Simulation summary

Within r²SCAN+D3(BJ), TiZr<sub>2</sub>HfSe<sub>8</sub> [P2/m] is found to have a volume of 24.5 Å³/atom.

In experiments on HfO2 (P21/c), the volume is 11.53 Å³/atom (diffraction). Within PBEsol, monoclinic hafnium oxide [P2<sub>1</sub>/c] is found to have a volume of 11.4 Å³/atom.

Measurements on InLa3 (Pm-3m) find a volume of 32.88 Å³/atom (diffraction). Within PET-OMat-S (machine-learned potential), L12 InLa<sub>3</sub> is found to have a volume of 32.6 Å³/atom.

ordered InAs<sub>0.25</sub>Sb<sub>0.75</sub> [Amm2] was studied in r2SCAN, where its volume equals 33.5 Å³/atom.

When AlN (P63mc) is measured, the volume is 10.43 Å³/atom (diffraction). 3C-aluminum nitride was studied in PET-OMat-S (machine-learned potential), where its volume equals 10.7 Å³/atom.

Within PET-OMat-S+D3(BJ) (machine-learned potential), YSbI<sub>6</sub> [R3] is found to have a volume of 41.1 Å³/atom.

In experiments on CaH2 (Pnma), the volume is 11.98 Å³/atom (diffraction). Within PET-OMat-S (machine-learned potential), CaH2 [P42/mnm] is found to have a volume of 15.8 Å³/atom.

Measurements on Rb2PdC2 (P-3m1) find a volume of 26.30 Å³/atom (diffraction). Within r2SCAN, Rb2PdC2 [P-3m1] is found to have a volume of 26.5 Å³/atom.

ordered Si<sub>0.5</sub>Ge<sub>0.5</sub>O<sub>2</sub> [I4<sub>1</sub>md] was studied in SevenNet-0 (machine-learned potential), where its volume equals 8.9 Å³/atom.

Within PET-OMAD-S (machine-learned potential), LaSn2Pb [P4/mmm] is found to have a volume of 27.6 Å³/atom.

SrAg4As2 [R-3m] was studied in PBE, where its volume equals 21.4 Å³/atom.

Within PBE, Zr<sub>2</sub>HgCdS<sub>6</sub> [R32] is found to have a volume of 22.9 Å³/atom.

In the lab, HfSi (Pnma) shows a volume of 16.97 Å³/atom (diffraction). FeB-type hafnium monosilicide was studied in PET-OMat-S (machine-learned potential), where its volume equals 17.2 Å³/atom.

orthorhombic Ba1 Ca1 Hf2 O6 [Amm2, orthorhombic] was studied in PBEsol, where its volume equals 13.7 Å³/atom.

HfPI [P3m1] was studied in PBE+D3(BJ), where its volume equals 26.1 Å³/atom.

Au<sub>3</sub>Pt<sub>3</sub>WMo [I4mm] was studied in EAM (force field), where its volume equals 16.6 Å³/atom.

Ca<sub>2</sub>Rb<sub>2</sub>Cs<sub>3</sub>As<sub>3</sub> [Imm2] was studied in r2SCAN, where its volume equals 38.2 Å³/atom.

Within MACE-MPA-0 (machine-learned potential), Al2AsP [Pmc21] is found to have a volume of 22.1 Å³/atom.

Within PBEsol, ordered Ba<sub>0.5</sub>Sr<sub>0.5</sub>F<sub>2</sub> [R-3m] is found to have a volume of 17.7 Å³/atom.

Within PET-OMAD-S (machine-learned potential), Al3GaTe4 [I-42m] is found to have a volume of 26.0 Å³/atom.

When NbAs2 (C2/m) is measured, the volume is 18.01 Å³/atom (295 K, diffraction). Within MACE-MPA-0 (machine-learned potential), NbAs2 [C2/m] is found to have a volume of 18.1 Å³/atom.

Within rigid-ion Morse (force field), ordered Sn<sub>0.5</sub>Si<sub>0.5</sub>O<sub>2</sub> [P-42<sub>1</sub>m] is found to have a volume of 10.1 Å³/atom.

Within MACE-MPA-0 (machine-learned potential), FeZrRbAs<sub>2</sub> [I-4m2] (remark: doubtful: it relaxed to a cell whose proportions differ from the given one's by over 8%) is found to have a volume of 26.4 Å³/atom.

Within PET-OMAD-S (machine-learned potential), Nb<sub>2</sub>CN [R-3m] is found to have a volume of 10.8 Å³/atom.